Calculated properties

* 3C-GaP: DFT (PBE) calculated maximum bandgap in the neighbourhood of the Fermi energy 1.470 eV, calculated energy gap between occupied and unoccupied states 1.470 eV [experimental value: band gap = 2.26 eV (zinc blende, indirect)]
* WMoSi4 in P21/m, neutral O interstitial, 24-atom cell, from the pure elements: r2SCAN meta-GGA defect formation energy 1.77 eV
* AgZr2 in I4/mmm, tetragonal: PW91 density of states within about 0.2 eV of the Fermi energy 0.635 states/eV per atom, mean Fermi speed 4.140 10⁵ m/s
* NbO4Ti, (100)-oriented slab, film thickness ca. 10 Å, Miller indices {110} in the underlying tetragonal lattice, S substitution at the outermost O positions: revPBE+U density of states within about 0.2 eV of the Fermi energy 0.277 states/eV per atom, electron spin polarization in an energy window around EF 38.76 %, largest on-site spin moment 0.920 μB
* InLaPt(10-10) slab in P-62m, hexagonal, 6.7-Å-thick slab: DFT (PBE) density of states within about 0.2 eV of the Fermi energy 0.908 states/eV per atom
* Co3NiSi8 in Cmmm, Ru substituting for Co (site 2 of 2), 1 in 6: DFT (PBEsol) density of states within about 0.4 eV of the Fermi energy 0.286 states/eV per atom
* L12 Pd3Fe in Pm-3m: SevenNet-l3i5 (machine-learned potential) cell volume per atom 14.8 Å3/atom
* NbCrN in P4/nmm, (100) surface, 4.5 Å film: vdW-DF-cx (remark: doubtful) work function Φ 3.82 eV
* rutile GeO2 in P42/mnm, (110) surface, 6.3 Å film: r2SCAN+D3(BJ)-ATM IP 8.46 eV
* InI in Cmcm: PET-OMAD-S (machine-learned potential) cell volume per atom 34.5 Å3/atom [experimental value: volume = 37.20 Å³/atom (diffraction)]
* CrHfN3Zr in P3m1, trigonal: DFT (PBE) a 3.179 Å, cell length c 7.445 Å
* hcp Hf(10-10) slab in P63/mmc, hexagonal, 16.4-Å-thick slab: PET-OMAD-S (machine-learned potential) surface energy σ 1.78 J/m2
* AlN3ScY in C2/c, monoclinic: DFT (PBE) bulk modulus K 180 GPa
* AsNbPTa(0 1 0) slab in Imm2, orthorhombic, 6.8-Å-thick slab: optB88-vdW density of states within about 0.2 eV of the Fermi energy 0.615 states/eV per atom
* Be2CdHgS4(11-20) slab in P3m1, trigonal, 7.5-Å-thick slab: PBE+D3(BJ) IP 5.65 eV
* Hg2K(1 1 0) slab in Imma, orthorhombic, 10.8-Å-thick slab: DFT-LDA work function Φ 3.06 eV
* C5Hf4W in R-3m, rhombohedral, neutral C monovacancy (V_C) (site 2 of 3), 30-atom supercell, elemental reference states: SevenNet-l3i5 (machine-learned potential) defect formation energy 1.54 eV
* BaO6SrTiZr in Pmmm, orthorhombic: MACE-MPA-0 (machine-learned potential) VRH shear modulus G 89.08 GPa, Young's modulus (Voigt–Reuss–Hill average) 224.8 GPa, highest zone-center phonon frequency of the computed cell 744.1 1/cm, isotropic Poisson ratio (VRH) 0.262, longitudinal sound speed in the polycrystalline material 7.080 km/s, aggregate shear-wave velocity VS 4.021 km/s
* CaF2-type CoSi2(1 1 1) slab, 15.5-Å-thick slab: DFT (PBE) work function Φ 5.08 eV [experimental value: CoSi2 (Fm-3m): work function = 4.4 eV (approximate mid-value of reported values)]
* CuO(1 0 1) slab in P42/mmc, tetragonal, 10.1-Å-thick slab: DFT (PBEsol) density of states within about 0.2 eV of the Fermi energy 0.592 states/eV per atom
* Ni16Si7Ta6 G phase, Ge incorporated on the Si sublattice (Ge_Si) (site 1 of 2), 1 out of 7: DFT (PBE) density of states within about 0.4 eV of the Fermi energy 0.643 states/eV per atom
* AlCdInO4(11-20) slab in R3m, rhombohedral, 5.0-Å-thick slab: DFT (PBE) surface energy σ 0.90 J/m2
* scheelite-type AgO4Re(0 0 1) slab, 5.8-Å-thick slab: DFT (PBEsol) calculated electronic band gap 1.82 eV
* AsGaInP(0 1 0) slab in Pm, monoclinic, 14.2-Å-thick slab: DFT (PBE) calculated minimum direct energy gap 1.062 eV
* MnP-type PdSi in Pnma, (001) surface, 6.0 Å film: DFT-LDA density of states within about 0.2 eV of the Fermi energy 0.467 states/eV per atom
* GeTiO3, Sb substituting for Ge in a sheet, 25% Sb: DFT (PBEsol) separation of the outermost nuclei along the surface normal 4.141 Å, areal strain based on area per atom 0.519 %
* ordered InSe0.5S0.5(1 0 0) slab in Pmn21, orthorhombic, 4.0-Å-thick slab: PET-OMat-S (machine-learned potential) surface energy σ 0.20 J/m2
* AgCo in P-6m2, hexagonal: WC density of states within about 0.2 eV of the Fermi energy 1.143 states/eV per atom, mean Fermi speed 3.045 10⁵ m/s, electron spin polarization in an energy window around EF -73.45 %, largest on-site spin moment 1.717 μB
* CoFe2Pd(1 1 0) slab in P4/mmm, tetragonal, 5.8-Å-thick slab: PET-OMat-S (machine-learned potential) surface energy σ 2.00 J/m2
* Ba2CaB2O6 in C2/m: PBE+D3(BJ) calculated electronic band gap 4.29 eV
* ordered In0.2Ga0.8N in I-4, tetragonal, neutral Ga interstitial (Ga_i), simulation box of 30 atoms: r2SCAN meta-GGA total magnetization of the cell 1 μB, largest on-site spin moment 0.136 μB
* orthorhombic CMo2: DFT (PBE) a 4.746 Å, length of lattice vector b 6.054 Å, cell length c 5.215 Å, theoretical density 9.039 g/cm^3, mean NN distance 2.099 Å, shortest interatomic distance 2.099 Å [experimental value: a = 4.737, b = 6.032, c = 5.202 Å (powder XRD, on the paper's own axes), density = 9.18 g/cm³ (β, orthorhombic)]